According to r2SCAN+D3(BJ), Sr₂Ag₃In (Cm, no. 8) (using the Ba₂Ag₃In cell parameters) has a D(E) averaged from about 0.2 eV below to about 0.2 eV above EF of 0.554 states/eV per atom.

According to DFT (LDA), TiMo₂SiC₂ (P6₃/mmc, no. 194) has a D(E) averaged from about 0.4 eV below to about 0.4 eV above EF of 0.548 states/eV per atom.

At the DFT (LDA) level, RbNbO3 (R3m) (on the lattice of KNbO3) shows a lowest zone-centre optic mode frequency (negative when imaginary) of 112.0 cm-1.

According to DFT-PBEsol, Ag₂Rh₅ (I4/mmm, no. 139) (remark: without LO-TO splitting) has a maximum zone-center phonon frequency (no LO-TO splitting) of 239 cm-1.

At the WC level, MnGaGe (P4/nmm) (+2.25% shear strain between [110] and [001]) shows a net magnetization of 0.72 μ_B/atom. In experiments on unstrained MnGaGe (P4/nmm), the net moment is 0.553 μB/atom (at 4.2 K, from the saturation magnetisation).

According to DFT-PBEsol, GaGe₂Sb (I4̄2d, no. 122) has an elastic modulus C33 of 89.70 GPa, an elastic modulus C44 of 42.52 GPa, a Poisson's ratio from the Hill-averaged bulk and shear moduli of 0.246, an empirical Vickers hardness estimate of 5.163 GPa, a longitudinal wave speed cL in a polycrystal of 4.333 km s⁻¹ and a transverse elastic wave velocity in the polycrystal of 2.516 km s⁻¹.

At the DFT-r2SCAN level, Nb2W5 (R-3m) (+1% biaxial strain in the (0001) plane) shows an a-axis length of 4.571 angstrom, a length of lattice vector c of 19.25 angstrom, a theoretical density of 15.81 g/cm³, an avg. NN distance rNN of 2.721 angstrom, a shortest Nb–neighbor distance in the first coordination shell of 2.768 angstrom and a longest Nb bond length in the first coordination shell of 2.807 angstrom.

According to DFT-PBEsol, CuPd (P6̄m2, no. 187) has a Debye temperature ΘD from the average sound velocity of 345.9 K.

According to DFT-PBEsol, GaAlSb₂ (Pmn2₁, no. 31) has a directionally averaged hole effective mass (harmonic mean) of 0.120 m0, a polycrystalline shear modulus in the Voigt-Reuss-Hill approximation of 29.69 GPa, a Hill-averaged Young's modulus of 75.01 GPa, a Poisson's ratio from the Hill-averaged bulk and shear moduli of 0.263 and an empirical Vickers hardness estimate of 4.483 GPa. As measured, Al0.5Ga0.5Sb (alloy, F-43m) has a Knoop hardness of 335 kgf/mm² (polycrystal).

At the DFT-PBEsol level, Sn2AuI7 (P-1) (remark: doubtful) shows a directionally averaged hole effective mass (harmonic mean) of 0.542 m0.

At the DFT-PBEsol level, CdPbSeTe (P3m1) shows a directionally averaged hole effective mass (harmonic mean) of 0.601 m0.

At the DFT-r2SCAN level, RbY₂InS₄ (P6̄m2, no. 187) (-2% equibiaxial strain in (112̄0)) shows an a-axis length of 3.976 angstrom, a length of lattice vector c of 14.86 angstrom, a theoretical density of 4.064 g/cm³, an avg. NN distance rNN of 2.846 angstrom, a shortest Y–neighbor distance in the first coordination shell of 2.728 angstrom and a longest Y bond length in the first coordination shell of 2.758 angstrom.

According to PET-OMAD-S (machine-learned potential), Sc4RuIr3 (Im-3m) has a polycrystalline shear modulus in the Voigt-Reuss-Hill approximation of 77.82 GPa, a Hill-averaged Young's modulus of 200.9 GPa, a max. Γ phonon freq. (computed cell) of 286.0 cm-1, a mixing energy relative to ScIr and ScRu in the Pm3̄m structure of -35.05 meV/atom, a Poisson's ratio from the Hill-averaged bulk and shear moduli of 0.291 and a longitudinal wave speed cL in a polycrystal of 4.879 km s⁻¹.

At the B3LYP level, ZnAu2SiS4 (Pmn21) shows a computed bandgap of 2.76 eV.

At the GFN1-xTB (tight binding) level, SnSi5 (P3m1) shows a lowest zone-centre optic mode frequency (negative when imaginary) of 51.84 cm-1.

At the DFT-r2SCAN level, AGSe (P4₂/m, no. 84) shows an E_form of -0.45 eV per atom. Experimentally, AgGaSe2 (I-42d) has a formation enthalpy of -239.4 kJ/mol, or -0.6203 eV/atom (298 K, EMF).

At the GW (G₀W₀@r2SCAN) level, Ti₂PtNiGe₂ (R3m, no. 160) shows a computed bandgap of 1.14 eV.

According to DFT (LDA), ilmenite-type cadmium metastannate (under biaxial strain of +2.4% in the (101̄0) plane, other dimensions fixed) has a ΔE vs. the undeformed cell of 14.01 meV/atom and a direction-averaged in-plane stress σip (positive for tension) of 6.997 GPa.

According to SOGGA, LiAuC₂ (P6̄m2, no. 187) has an average volume per atom of 15.6 Å3/atom.

At the DFT (LDA) level, 4H-tin(IV) sulfide (+2.25% [11̄00]/[0001] shear strain) shows a computed lowest direct bandgap of 1.413 eV. In the lab, unstrained SnS2 (CdI2 type (C6), P-3m1) shows a smallest direct gap of 2.88 eV (direct transition, optical absorption).

At the DFT-PBEsol level, Sc₂HfIr₂ (P3̄m1, no. 164) (uniaxial strain ∥ [112̄0]: +1.5%) shows an average volume per atom of 19.4 Å3/atom.

According to DFT-PBEsol, anti-ThCr2Si2-type Er2BiO2 (I4/mmm) has a theoretical density of 9.604 g/cm³, an avg. NN distance rNN of 2.467 angstrom, an a-axis length of 3.784 angstrom, a length of lattice vector c of 13.90 angstrom and an average nearest-neighbor distance at the 4-coordinate Er site of 2.191 angstrom. Experimentally, it has a = 3.845 Å (powder).

According to DFT-r2SCAN, Al4N2PAs (I-42m) has an average volume per atom of 15.2 Å3/atom.

At the DFT-PBEsol level, Cd₄SnGeO₈ (C2/m, no. 12) shows a computed bandgap of 0.23 eV.